Calculated properties

PET-OMat-S (machine-learned potential) run on Fe2CoNi5 (space group P4/mmm) finished: volume = 11.0 Å³/atom
PET-OMat-S (machine-learned potential) run on ThGa2 (space group P6/mmm), -1.5% biaxial strain in the (0001) plane finished: volume = 22.0 Å³/atom; vs lab value: unstrained ThGa2 (P6/mmm): volume 22.17 Å³/atom (diffraction)
GFN1-xTB (tight binding) run on SnCSi6 (space group No. 160), (0001) biaxial strain, ε = +1% finished: volume = 20.0 Å³/atom
TPSS run on TiS2, sheet finished: formation energy = -1.35 eV/atom
DFT-PBEsol run on CuPt-ordered GaP0.5As0.5 finished: volume = 21.3 Å³/atom
PET-MAD-S 1.6 (machine-learned potential) run on titanium platinum iridium silicide TiPtIr2Si4 (space group No. 6), uniaxial strain ε = +1.5% along [001] finished: volume = 15.0 Å³/atom
DFT-PBEsol run on ZrGe3O8 (space group Pm) finished: volume = 13.5 Å³/atom
MACE-MPA-0 (machine-learned potential) run on SnGeSi (space group No. 156) finished: volume = 26.1 Å³/atom
LAK run on CdZnSSe (space group P3m1), +3.6% uniaxial strain along [0001], other dimensions held finished: hole mass (harmonic mean over directions) = 0.419 m_e
vdW-DF-cx run on NiAg2Cu4 intermetallic (space group No. 107), pressurized to 8 GPa finished: density of states within about 0.2 eV of the Fermi level = 0.332 states/eV per atom
HSE06@PBE run on Cs2TlBiBr6 (space group Fm-3m), -2.4% biaxial strain in the (001) plane finished: theoretical band gap = 1.90 eV
MACE-MPA-0 (machine-learned potential) run on ordered Sr0.5Ca0.5O (space group No. 166) finished: formation energy = -2.95 eV/atom
DFT (LDA) run on Ge3Sn (space group P-4m2), +2% biaxial strain in the (100) plane, other dimensions held finished: density of states within about 0.2 eV of the Fermi level = 0.071 states/eV per atom, energy relative to the unstrained cell = 8.817 meV/atom, mean in-plane stress, positive in tension = 2.738 GPa
SevenNet-l3i5 (machine-learned potential) run on Hg2Zn5S6Te (space group R3m) (remark: without LO-TO splitting) finished: highest zone-center phonon frequency = 322 cm-1
DFT-PBE run on yttrium nickel phosphide YNiP (space group No. 194) finished: formation energy = -1.25 eV/atom
PET-OMAD-S (machine-learned potential) run on ordered Na2Mg0.5Cd0.5 (space group No. 97) finished: shear modulus (Hill average) = 3.78 GPa, Young's modulus (Hill average) = 10.37 GPa, elastic constant C11 = 15.01 GPa, elastic constant C12 = 14.36 GPa, elastic constant C13 = 8.54 GPa, elastic constant C33 = 32.14 GPa
rev-vdW-DF2 run on WReS4 (space group P-6m2), at 4.5 GPa finished: lattice constant a = 3.117 Å, lattice constant c = 11.77 Å, density = 8.356 g/cm³, mean distance to the nearest neighbour = 2.401 Å, shortest distance from Re to its first shell of neighbours = 2.400 Å, longest distance from Re to its first shell of neighbours = 2.400 Å
DFT (r2SCAN) run on scandium indium aluminum oxide Sc2InAlO6 (space group No. 187), pressurized to 16 GPa (remark: doubtful) finished: hole mass (harmonic mean over directions) = 1.859 m_e
MS2 run on zirconium tungsten germanide ZrWGe (space group No. 46), cell parameters taken from ZrWSi finished: density of states within about 0.2 eV of the Fermi level = 0.513 states/eV per atom
MACE-MPA-0 (machine-learned potential) run on Pt2Co2GeSi3 (space group No. 6) finished: bulk modulus = 184 GPa
DFT-PBE run on Sr2ScBiO6 (space group P4/mmm) finished: formation energy = -2.33 eV/atom
DFT (LDA) run on YScAl2N4 (space group Pmm2) finished: hole mass (harmonic mean over directions) = 0.433 m_e
DFT-PBE run on ordered Si0.5Ge0.5 (space group No. 186), starting from the P63mc structure finished: theoretical band gap = 0.27 eV; vs lab value: Si0.5Ge0.5 (alloy, amorphous): optical gap 1.45 eV (film, hydrogenated a-Si,Ge:H, about 50 at.% Ge, glow discharge, Tauc plot)
DFT (r2SCAN) run on InGaNAs (space group No. 160) finished: formation energy = -0.21 eV/atom